{"formula": "AlN", "sg": "F-43m", "case": "+1.6% biaxial strain in the (001) plane", "xc": "PET-OMAD-S+D3(BJ) (machine-learned potential)", "total energy per atom referenced to zero strain [meV per atom]": 4.347, "average in-plane stress (tensile positive) [GPa]": 4.103}
{"formula": "ZrSi3C2Ge2", "sg": "P3m1", "case": "at 5 GPa", "xc": "GGA-PBEsol", "unit cell dimension a [Å]": 3.072, "c-axis lattice parameter [Å]": 13.89, "calculated density [g/cc]": 5.041, "average nearest-neighbour interatomic distance [Å]": 2.106, "distance from zirconium to the closest atom in its first coordination shell [Å]": 2.630, "maximum distance from Zr to its first-shell neighbors [Å]": 3.072}
{"formula": "Sr₂PbTiO₆", "sg": "Amm2", "xc": "r²SCAN", "calculated min. direct gap [eV]": 2.091}
{"formula": "Zr₃HfO₈", "sg": "Pmm2", "case": "+1% strain applied along the [001] axis", "xc": "RPBE", "orientationally averaged effective hole mass (harmonic average) [mₑ]": 1.281}
{"formula": "Cs2YAgF6", "sg": "Fm-3m", "xc": "HSE06@PBE", "calculated E_gap [eV]": 5.36}
{"formula": "NbCrN", "sg": "P4/nmm", "case": "-0.5% biaxial strain in the (001) plane", "xc": "r²SCAN", "remark": "without LO-TO splitting", "ω_max(Γ) [1/cm]": 582}
{"formula": "BO2N", "case": "sheet, -1% uniaxial strain in its plane, at right angles to a shortest lattice vector", "xc": "LDA", "calculated min. direct gap [eV]": 0.212}
{"formula": "CSi₅", "sg": "Cmc2₁", "xc": "GGA-PBE", "mean density of states in a window of roughly ±0.4 eV centred on EF [states/eV per atom]": 0.077}
{"formula": "Co₃Pt₃Fe₂", "sg": "R3m", "xc": "MACE-MPA-0 (machine-learned potential)", "Voigt–Reuss–Hill shear modulus [GPa]": 66.65, "Young's modulus E in the Hill approximation [GPa]": 179.2, "C11 [GPa]": 344.0, "C12 [GPa]": 159.0, "C13 [GPa]": 115.9, "C33 [GPa]": 279.4}
{"formula": "Zr₂Al₃C₄", "sg": "P6₃/mmc", "case": "+2% (11-20) biaxial strain, out-of-plane dimension fixed", "xc": "SevenNet-l3i5 (machine-learned potential)", "total energy per atom referenced to zero strain [meV per atom]": 12.70, "average in-plane stress (tensile positive) [GPa]": 8.043}
{"formula": "Nb2W2SSe7", "sg": "P3m1", "case": "at 2 GPa", "xc": "r²SCAN+D3(BJ)", "volume [A^3/atom]": 20.1}
{"formula": "GaSbSeTe₂", "sg": "Imm2", "case": "+1.5% [001] uniaxial strain, lateral dimensions fixed", "xc": "GGA-PBEsol", "average nearest-neighbour interatomic distance [Å]": 2.901, "distance from gallium to the closest atom in its first coordination shell [Å]": 2.813, "maximum distance from Ga to its first-shell neighbors [Å]": 3.003}
{"formula": "ZnSnO3", "sg": "C2/m", "xc": "rigid-ion Morse (force field)", "lowest q = 0 optical phonon frequency ν_opt (minus sign if imaginary) [1/cm]": 84.68}
{"formula": "Fe2PtNi5", "sg": "Pmmm", "case": "-3% biaxial strain in the (001) plane, other dimensions held", "xc": "GGA-PBE", "average nearest-neighbour interatomic distance [Å]": 2.466, "distance from nickel to the closest atom in its first coordination shell [Å]": 2.457, "maximum distance from Ni to its first-shell neighbors [Å]": 2.574}
{"formula": "Ca3FeTa2O9", "sg": "C2", "xc": "r²SCAN", "max. atomic spin moment ms [μ_B]": 3.630}
{"formula": "Ni₂GeSi", "sg": "P2₁/m", "case": "pressurized to 8 GPa", "xc": "GGA-PBE", "maximum distance from Ni to its first-shell neighbors [Å]": 2.793, "volume change [%]": -4.718}
{"formula": "Ca₃Re₂CoO₉", "sg": "Cmcm", "xc": "PBE+U", "formation energy per atom [eV per atom]": -2.41}
{"formula": "pyrochlore lanthanum dititanate", "case": "+3% equibiaxial strain in (110)", "xc": "HSEsol", "calculated E_gap [eV]": 4.16, "observed": "unstrained La2Ti2O7 (P21): optical gap = 4.0 eV"}
{"formula": "scandium oxide (Sc₂O₃)", "sg": "R-3c", "case": "+2% [0001] uniaxial strain, lateral dimensions fixed", "xc": "GGA-PBEsol", "total (electronic + ionic) dielectric constant": 21.7, "observed": "unstrained Sc2O3 (Ia-3): static permittivity = 14"}
{"formula": "La₂GaScO₆", "sg": "P4/mmm", "xc": "GGA-PBE", "calculated min. direct gap [eV]": 2.932}
{"formula": "Sr2FeNbO6", "sg": "P4/mmm", "xc": "r²SCAN", "volume [A^3/atom]": 12.7}
{"formula": "TiCrAlC", "sg": "P3m1", "xc": "LDA", "calculated E_gap [eV]": 0.00}
{"formula": "BaAl₄", "sg": "I4/mmm", "case": "+1.5% equibiaxial strain in (001)", "xc": "SevenNet-l3i5 (machine-learned potential)", "total energy per atom referenced to zero strain [meV per atom]": 2.052, "average in-plane stress (tensile positive) [GPa]": 0.899}
{"formula": "Pb₃ZrTi₂O₉", "sg": "Pm", "xc": "GGA-PBEsol", "remark": "without LO-TO splitting", "ω_max(Γ) [1/cm]": 809}